Simulation summary

Zn2SiO4-III (space group Pnma) by r2SCAN -> calculated bandgap energy 3.37 eV [experiment: Zn2SiO4 (willemite, R-3): band gap 5.4 eV]
ZnAl2GeN4 (space group I-42m) by G0W0 with spin-orbit coupling -> calculated bandgap energy 4.63 eV
zinc telluride (space group P6_3mc) by r2SCAN -> calculated bandgap energy 1.81 eV [experiment: ZnTe (phase not stated): band gap 2.25 eV (direct, mainly room-temperature values)]
lithium selenate (space group R-3) by HSE06 -> calculated bandgap energy 6.27 eV
CrAlMgS4 (space group Pnma) by HSE06 -> calculated bandgap energy 2.73 eV
MgAl2O4 spinel (space group Fd-3m) by DD-r²SCANH -> calculated bandgap energy 9.29 eV
Y4Ga4O11 (space group P1) by HSE06 -> calculated bandgap energy 2.80 eV
ZnLiRbO2 (space group I-4m2) by r²SCAN+rVV10 -> calculated bandgap energy 2.89 eV
Sr2SF2 (space group P-3m1) by HSE06 -> calculated bandgap energy 4.62 eV
Cr2MnSe4 (space group C2/m) by HSE06 -> calculated bandgap energy 1.25 eV
Ga3SmCaO7 (space group Cmm2) by HSE06 (remark: 4f levels left out) -> calculated bandgap energy 4.95 eV
magnesium tetraboride (space group Pnma) by HSE06 -> calculated bandgap energy 0.67 eV
CaBaGe (space group Pnma) by HSE06 -> calculated bandgap energy 0.63 eV
CuCd2GaTe4 (space group I-42m) by HSEsol -> calculated bandgap energy 1.34 eV
Pt6UEr (space group P4/mmm) by r²SCAN+rVV10 (remark: 4f levels left out) -> calculated bandgap energy 0.00 eV
Ca3PbTi4O12 (space group Pm) by HSE06 -> calculated bandgap energy 3.06 eV
TlPr3O6 (space group Cmc21) by HSE06 (remark: 4f levels left out) -> calculated bandgap energy 3.05 eV
HgGd2O4 (space group P-3m1) by HSE06 -> calculated bandgap energy 3.68 eV
Fe10ScSi2 (space group Immm) by r2SCAN -> calculated bandgap energy 0.00 eV
SnZnLi2S4 (space group Pc) by HSE06 -> calculated bandgap energy 3.37 eV [experiment: band gap 2.87 eV (powder, diffuse reflectance)]
In3AsSe2S (space group Pmn2_1) by TASK -> calculated bandgap energy 1.25 eV
Lu2CaO4 (space group Cmcm) by HSE06 -> calculated bandgap energy 4.76 eV
β-magnesium molybdate (space group C2/m) by HSE06 -> calculated bandgap energy 5.20 eV [experiment: optical gap 4.97 eV (the energy at which the edge's Urbach tails converge, from 100 to 500 K, by optical absorption, on a single crystal)]
ZrSeS2 (space group P2_1/m) by HSE06 -> calculated bandgap energy 1.28 eV
HgAgLiI4 (space group I-4) by r²SCAN+rVV10 -> calculated bandgap energy 1.97 eV
TiMnCa4O8 (space group P-1) by r²SCAN+U -> calculated bandgap energy 2.43 eV
hexagonal Y2O2S (space group P-3m1) by r2SCAN -> calculated bandgap energy 3.44 eV [experiment: band gap 4.7 eV]
Sn3Rh2S3 (space group R-3) by HSE06 -> calculated bandgap energy 1.00 eV
AlGeO3 (space group P-31m), start: r²SCAN by GW (G0W0 from r²SCAN) -> calculated bandgap energy 6.24 eV
Sn2SrO3 (space group Pnma) by HSE06 -> calculated bandgap energy 1.45 eV
Zr3HfO8 (space group P1) by HSE06 -> calculated bandgap energy 5.56 eV
hexagonal diamond silicon (space group P6_3/mmc) by r2SCAN -> calculated bandgap energy 0.62 eV [experiment: band gap 1.2 eV (4-layer polytype, optical transmission)]